Calculated properties

DFT (PBE) predicts that TiMoC (P31m) (in the HfMoC lattice) has a density of states within about 0.2 eV of the Fermi level of 0.702 states/eV per atom.
SCAN gives ZrMoSi2 (Pmm2) a density of states within about 0.2 eV of the Fermi level of 0.442 states/eV per atom and a mean Fermi velocity of 5.634 10⁵ m/s.
DFT (PBEsol) gives Ni2Cu3Al3 (C2/m) (-1.5% biaxial strain in the (010) plane) a density of states within about 0.2 eV of the Fermi level of 0.346 states/eV per atom, an energy relative to the unstrained cell of 4.517 meV/atom and a mean in-plane stress, positive in tension of -3.889 GPa.
DFT (PBEsol) predicts that TiAl2 (I4/mmm) has a density of states within about 0.2 eV of the Fermi level of 0.533 states/eV per atom and a mean Fermi velocity of 4.496 10⁵ m/s.
DFT (PBEsol) predicts that MgVO3 (Pm-3m) has a density of states within about 0.2 eV of the Fermi level of 0.305 states/eV per atom.
DFT (PBEsol) predicts that Li3Al2Bi2 (C2/m) (in the Li3In2Bi2 lattice) has a density of states within about 0.2 eV of the Fermi level of 0.297 states/eV per atom.
DFT (PBEsol) predicts that ZnRuP2 (R3m) has a density of states within about 0.2 eV of the Fermi level of 0.705 states/eV per atom and a mean Fermi velocity of 3.866 10⁵ m/s.
DFT (PBE) predicts that NbWCN (Pmm2) (shear strain of +4.5% between the [010] and [001] directions) has a density of states within about 0.2 eV of the Fermi level of 0.113 states/eV per atom, an energy relative to the unstrained cell of 14.25 meV/atom and a shear stress of 9.269 GPa.
r2SCAN meta-GGA gives rocksalt hafnium nitride (external pressure of 5 GPa) a density of states within about 0.2 eV of the Fermi level of 0.290 states/eV per atom and a mean Fermi velocity of 11.29 10⁵ m/s.
DFT (PBE) predicts that TiNbGe2 (R-3m) has a density of states within about 0.2 eV of the Fermi level of 0.658 states/eV per atom and a mean Fermi velocity of 3.346 10⁵ m/s.
r2SCAN meta-GGA gives a sheet of ReSSe a density of states within about 0.2 eV of the Fermi level of 0.548 states/eV per atom.
LDA (VWN) gives W2SbP2 (P63/mmc) a density of states within about 0.2 eV of the Fermi level of 0.690 states/eV per atom.
DFT (PBE) predicts that CuSn3O4 (P4mm) has a density of states within about 0.2 eV of the Fermi level of 0.213 states/eV per atom.
DFT (PBEsol) gives HfTa2Nb2N5 (I4mm) ((001) in-plane biaxial strain of +1.5%) (remark: doubtful) a density of states within about 0.2 eV of the Fermi level of 0.390 states/eV per atom and an energy relative to the unstrained cell of 11.56 meV/atom.
r2SCAN meta-GGA predicts that TaNbWC3 (Imm2) has a density of states within about 0.2 eV of the Fermi level of 0.381 states/eV per atom.
DFT (PBEsol) gives a sheet of FeCoTe2 (+2.25% equibiaxial in-plane strain) (remark: doubtful) a density of states within about 0.2 eV of the Fermi level of 0.574 states/eV per atom, an energy relative to the unstrained cell of 6.937 meV/atom and a mean in-plane stress, positive in tension of 1.312 N/m.
DFT (PBEsol) predicts that VCrSi2 (P21) has a density of states within about 0.2 eV of the Fermi level of 0.758 states/eV per atom.
LAK gives B1 germanium carbide (+3% biaxial (001) strain at constant perpendicular cell length) a density of states within about 0.2 eV of the Fermi level of 0.419 states/eV per atom, a mean Fermi velocity of 6.934 10⁵ m/s, an energy relative to the unstrained cell of 20.37 meV/atom and a mean in-plane stress, positive in tension of 9.919 GPa.
DFT (PBE) gives BaZn2Si2 (Imm2) a density of states within about 0.2 eV of the Fermi level of 0.258 states/eV per atom.
RPBE gives rock-salt InN (Fm-3m) (+2.4% biaxial strain in the (001) plane) (remark: doubtful) a density of states within about 0.2 eV of the Fermi level of 0.038 states/eV per atom.
DFT (PBEsol) predicts that dhcp aluminum (P63/mmc starting geometry) has a density of states within about 0.2 eV of the Fermi level of 0.401 states/eV per atom, a shear modulus (Hill average) of 30.28 GPa, a Young's modulus (Hill average) of 80.85 GPa and an energy relative to the fcc structure of 16.95 meV/atom. Measurements on Al (Fm-3m) find a shear modulus of 26 GPa (bulk). Measurements on Al (face-centered cubic, Fm-3m) find a Young's modulus of 71 GPa.
DFT (PBEsol) predicts that AgCu2Sn (Amm2) (+2% biaxial strain in the (100) plane, other dimensions held) has a density of states within about 0.2 eV of the Fermi level of 0.269 states/eV per atom, an energy relative to the unstrained cell of 7.998 meV/atom and a mean in-plane stress, positive in tension of 4.081 GPa.
DFT (PBE) gives TaTiCrC (P-3m1) a density of states within about 0.2 eV of the Fermi level of 0.934 states/eV per atom.
DFT (PBE) gives vanadium digermanide (I4/mmm) (external pressure of 3 GPa) a density of states within about 0.2 eV of the Fermi level of 0.439 states/eV per atom and a mean Fermi velocity of 4.755 10⁵ m/s.
r2SCAN meta-GGA predicts that ZrTa3WC5 (Cm) ((010) in-plane biaxial strain of +1.5%) has a density of states within about 0.2 eV of the Fermi level of 0.314 states/eV per atom.
PBE+D3(BJ) gives HfSnSe3Te (Cm) ((100) in-plane biaxial strain of +3%) a density of states within about 0.2 eV of the Fermi level of 0.422 states/eV per atom and a mean in-plane stress, positive in tension of 2.370 GPa.
optB88-vdW gives HfSnS4 (Cmmm) (+1.5% uniaxial strain along [100], other dimensions held) a density of states within about 0.2 eV of the Fermi level of 0.076 states/eV per atom.
DFT (PBEsol) predicts that silver bismuthate (R-3) (-2.4% biaxial (0001) strain at constant perpendicular cell length) (remark: doubtful) has a density of states within about 0.2 eV of the Fermi level of 0.229 states/eV per atom.
DFT (PBEsol) gives CuZr (Pm-3m) (-1% biaxial strain in the (111) plane) a density of states within about 0.2 eV of the Fermi level of 1.333 states/eV per atom, a mean Fermi velocity of 3.087 10⁵ m/s, an energy relative to the unstrained cell of 1.963 meV/atom and a mean in-plane stress, positive in tension of -1.920 GPa.
DFT-LDA gives CoNi3 (I4/mmm) (+1% uniaxial strain along [001]) a density of states within about 0.2 eV of the Fermi level of 1.298 states/eV per atom, a mean Fermi velocity of 2.533 10⁵ m/s, a spin polarisation near the Fermi level of -73.01 % and a largest spin moment on one atom of 1.627 μB. When unstrained CoNi3 (alloy, Fm-3m) is measured, the ordered moment is 1.9 μB (for Co, neutron diffuse scattering).
LDA (VWN) predicts that indium suboxide (Pn-3m) has a density of states within about 0.2 eV of the Fermi level of 0.523 states/eV per atom.
PW91 gives ordered Ta0.5Nb0.5As0.5P0.5 (Imm2) ((100) in-plane biaxial strain of -2.4%) (remark: doubtful: the k-mesh, or the interpolation on it, may be too coarse) a density of states within about 0.2 eV of the Fermi level of 0.138 states/eV per atom.